Simulation summary

r²SCAN predicts that CsNaWO4 [I-4] has a computed E_g of 5.35 eV. HSE06 gives NaLiS [P4/nmm] a computed E_g of 4.21 eV. PBE predicts that Rh3Sn-covered rhodium (111) strained by −1% and held at 60 °C under 100 Pa (remark: counted from water less hydrogen) has a ΔE_O of 1.15 eV. r²SCAN energies of spin-polarised determinants gives the NV⁻ center in 3C-SiC with two side C atoms under (+2, +0.6, 0)% strain an E_singlet − E_triplet of 0.035 eV. r²SCAN+rVV10 predicts that GaAlWO6 [P-421m] has an average volume per atom of 9.9 Å³/atom. r²SCAN predicts that PaPtZn2 [Fm-3m] has a highest magnetic moment on any atom of 0.81 μB, a net magnetization of 0.00 T, a modulus of the electron spin polarization P(E_F) of 0.0 % and a magnetic energy difference ΔE = E_other − E_FM (lowest-energy other order) of -35 meV per magnetic atom. r²SCAN+rVV10 predicts that Tl2Zn3Te4 [C222] has a theoretical density of 6.98 g/cc, a decomposition energy ΔE_d (compound minus competing phases) of 70 meV per atom and a cohesive energy of 2.59 eV atom⁻¹. r²SCAN gives Pd2PtSn3 [P6_3/mmc] a ΔE_f of -0.53 eV atom⁻¹. r²SCAN gives Na5C2H3Cl5 [P2/m] a magnetization M of 0.00 μB/atom. r²SCAN+rVV10 gives the (001) surface plane of yttrium oxybromide (YOBr) [Pmmn] an E_vac − E_VBM of 7.85 eV. r²SCAN predicts that L1₁-ordered PtCu has an average volume per atom of 13.6 Å³/atom. PBE gives the B2 ScPt (110) surface a specific surface energy of 1.15 J m-2. r²SCAN gives Er3Pt2 [R-3] an average volume per atom of 23.3 Å³/atom. PBE predicts that LaY [P-6m2] has a theoretical density of 5.39 g/cc, a decomposition energy ΔE_d (compound minus competing phases) of 46 meV per atom, a cohesive energy of 4.17 eV atom⁻¹ and a N(E_F) of 1.97 per eV per atom. r²SCAN predicts that RbNi2As2 [I4/mmm] has a theoretical density of 5.46 g/cc, a cohesive energy of 3.60 eV atom⁻¹ and a N(E_F) of 0.50 per eV per atom. r²SCAN predicts that lithium cyanate (LiOCN) [R3m] has a computed E_g of 5.35 eV. r²SCAN+rVV10 predicts that BaGeH [Cmcm] has an average volume per atom of 23.9 Å³/atom. BEEF-vdW gives Y4Ni2CdSn [I4/mcm] a magnetization M of 0.00 μB/atom. r²SCAN predicts that the tungsten aluminum boride MAB phase (150) surface has an electron work function of 4.56 eV. band alignment in G0W0 (on r²SCAN's bands) predicts that the PbZr3Si4O16 (010) surface [Cm] has an E_vac − E_VBM at the G0W0 level of 9.51 eV and an electron affinity χ of the lowest-energy surface from G_0W_0 of 5.36 eV. PBEsol gives HfO2: the (−111) surface of monoclinic HfO2 with 1 C, 2 F and 3 H added, structure e04a13 an E_rel (start = 0) of -6.31 eV. r²SCAN gives Co2Ni4Zn3 [P2/m] a theoretical density of 8.91 g/cc, a decomposition energy ΔE_d (compound minus competing phases) of 68 meV per atom, a cohesive energy of 3.72 eV atom⁻¹ and a N(E_F) of 0.48 per eV per atom. r²SCAN+rVV10 predicts that Cs4AuH3 [Im-3m] has a computed E_g of 1.80 eV. PBE predicts that KAu5 [P6/mmm] has an average volume per atom of 22.1 Å³/atom. Measurements on it find a volume of 20.75 Å³/atom (diffraction). r²SCAN+rVV10 gives LaCu2P2 [I4/mmm] (no spin) a theoretical density of 6.46 g/cc, a cohesive energy of 4.76 eV atom⁻¹ and a N(E_F) of 0.293 per eV per atom. r²SCAN+rVV10 predicts that CuZn2AlS4 [Pnma] has a theoretical density of 3.80 g/cc, a decomposition energy ΔE_d (compound minus competing phases) of 36 meV per atom and a cohesive energy of 3.88 eV atom⁻¹. r²SCAN gives germanium in silicon (001) strained by −2% and exposed to chlorine at Δμ = −0.34 eV a surface energy σ of 0.754 J m-2, a surface-clearing potential of -0.967 eV, a margin to a phase boundary of 0.63 eV and an E_segr of -0.0321 eV. r²SCAN+U predicts that a neutral vacancy on the O sublattice in double perovskite Ba2MnMoO6 [Fm-3m] (O-rich) has a defect formation energy of 4.22 eV. r²SCAN+rVV10 predicts that LaNCl [C2/m] has a magnetization M of 0.00 μB/atom. r²SCAN gives LaPt3Be2 [P6/mmm] a magnetization M of 0.00 μB/atom. RPBE gives the Pd6Si2P (11-21) surface [P-62m] an E_ads(C) from RPBE of 3.33 eV, a ΔE_ads(CH3) at the RPBE level of 0.63 eV and a ΔE(*C) − ΔE(*CH3) (GGA-RPBE) of 2.70 eV. PBE gives NiAs-type nickel bismuthide a ΔE_f of -0.02 eV atom⁻¹. As measured, NiBi (P63/mmc) has a formation enthalpy of -7.8 kJ/mol.